{"compound": "rock-salt SnAs", "method": "DFT (r2SCAN)", "remark": "doubtful", "mean density of states in a window of roughly ±0.4 eV centred on EF [states/eV per atom]": 0.315}
{"compound": "Mg1 O3 Zn2", "space_group": "Imm2", "experimental value": "Mg1 O3 Zn2 (alloy, P63mc): band gap 3.99 eV (film, optical transmission)", "method": "hybrid DFT (HSE06)", "calculated largest Eg near the Fermi energy [eV]": 3.059, "calculated electronic gap between occupied and empty levels [eV]": 3.059}
{"compound": "Ni1 Ru1 Si2(001) surface", "space_group": "P2_1", "system": "film 4.6 angstroms in thickness", "method": "DFT (PBEsol)", "γ_surf [J/m^2]": 2.09}
{"compound": "Cd1 O6 Y2 Zr1", "space_group": "P2_1/c", "method": "HSE06@PBE", "calculated band-gap energy [eV]": 3.45}